Task: estimate the r²SCAN result for Tb2ThAl6 (P-3m1).
Answer: volume 21 Å³ per atom

Task: estimate the HSE result for BiTh2N2 (I4/mmm).
Answer: volume 23 Å³ per atom
Experiment gives it a volume of 22.62 Å³/atom (diffraction).

Task: estimate the r²SCAN result for NdNi2Ge2 (I4/mmm).
Answer: density 8.11 g/cm³, energy above competing phases -65 meV/atom and states at Fermi level 0.66 per eV per atom

Q: What does r2SCAN+rVV10 give for Al2TeO6 (Fddd)?
A: The volume is 11 Å³ per atom.

Q: What does r2SCAN+rVV10 give for NaAs4O6Br (P6/mmm)?
A: The magnetic moment is 0.0 μB per atom.

Task: estimate the r2SCAN+rVV10 result for Li3CaAlTe2Se2 (Pnma).
Answer: volume 26 Å³ per atom

Task: estimate the r2SCAN+rVV10 result for Hf3VGeBi (P4/nmm).
Answer: magnetic moment 0.0 μB per atom

Task: estimate the r2SCAN (Freysoldt) result for S-doped Al41Ga2In5N48.
Answer: (+/−) depth -0.260 eV and optical ionisation energy 0.681 eV

Task: estimate the r2SCAN+rVV10 result for MgSnI4 (P-3m1).
Answer: density 4.83 g/cm³, energy above competing phases 15 meV/atom and cohesive energy 2.71 eV/atom

Task: estimate the r2SCAN+rVV10 result for Pb2OS (C2/m).
Answer: density 7.99 g/cm³, energy above competing phases 42 meV/atom and cohesive energy 3.96 eV/atom

Task: estimate the r²SCAN result for LaMo2Si2C (P4/mmm).
Answer: density 6.74 g/cm³, energy above competing phases -41 meV/atom, cohesive energy 5.87 eV/atom and states at Fermi level 0.46 per eV per atom

Q: What does GGA-PBE give for ThSb2 (P4/nmm)?
A: The density is 8.83 g/cm³, the energy above competing phases is -54 meV/atom, the cohesive energy is 4.67 eV/atom and the states at Fermi level is 0.40 per eV per atom.

Q: What does HSE (25% exact exchange in Si, 33% in Ge) defect energies in mass action give for gallium-doped silicon grown at 1200 °C with a dopant concentration of 10^20.1 cm⁻³ (remark: in holes, at the solubility limit)?
A: The log10 of the doping limit per cm³ is 20.06.

Task: estimate the r²SCAN result for a fluorite-type MgF2(111) slab.
Answer: ionization energy 9.1 eV

Task: estimate the r²SCAN result for Ir3In3B (P-62m).
Answer: density 13.17 g/cm³, energy above competing phases -16 meV/atom, cohesive energy 5.27 eV/atom and states at Fermi level 0.27 per eV per atom

Task: estimate the r2SCAN+rVV10 result for CaLuO(BO3) (Pnma).
Answer: volume 12 Å³ per atom